[CHGNet 0.3.0+D3(BJ) (machine-learned potential)] rhombohedral KY₂FeO₆ (#148): volume = 14.1 Å³/atom
[BEEF-vdW] tetragonal RhIn₂ (#140): formation energy = -0.31 eV/atom
[LDA] HgAlInSe4 (I-4): formation energy = -0.54 eV/atom
[LDA] monoclinic CdSbO₂I (#11): hole mass (harmonic mean over directions) = 0.819 m_e
[MS-PBEl] zinc-blende BeS (F-43m): computed band gap = 3.67 eV [measured: band gap = 5.5 eV]
[GGA-PBEsol] trigonal BaSrPd₂P₂ (#164): bulk modulus = 79 GPa
[r²SCAN+D4] orthorhombic Cd₂Zn₃S₂Se₃ (#44), +0.5% isotropic strain within the (001) plane: computed smallest direct gap = 1.527 eV
[GGA-PBEsol] LiInAs (P-3m1): formation energy = -0.41 eV/atom
[r²SCAN+SOC] rhombohedral In₃BAsSb₃ (#160): formation energy = 0.06 eV/atom
[GGA-PBEsol] hexagonal LuIr (#194), uniaxial strain ∥ [0001]: -1.2%: volume = 21.1 Å³/atom [measured: unstrained LuIr (Pm-3m): volume = 18.50 Å³/atom (diffraction)]
[PET-OMat-S (machine-learned potential)] LaCuSi (P63/mmc), -4.5% uniaxial strain along [11-20] (remark: without LO-TO splitting): highest zone-center phonon = 302 cm-1
[LDA] monoclinic VNi (#10), fixed VRh cell: density of states within about 0.4 eV of the Fermi level = 1.405 states/eV per atom
[SCAN] wurtsalt ZnZrN₂: volume = 12.3 Å³/atom
[r²SCAN] tetragonal NaBaSF (#129): lattice constant a = 4.317 Å, lattice constant c = 9.683 Å, density = 3.889 g/cm³, mean distance to the nearest neighbour = 2.701 Å
[r²SCAN] orthorhombic CdBeSSe (#31), +2.4% isotropic strain within the (001) plane: longest distance from Be to its first shell of neighbours = 2.355 Å, strain normal to the (001) plane = -1.654 %
[r²SCAN] monoclinic K₂AcScSe₄ (#10): static dielectric constant = 17.1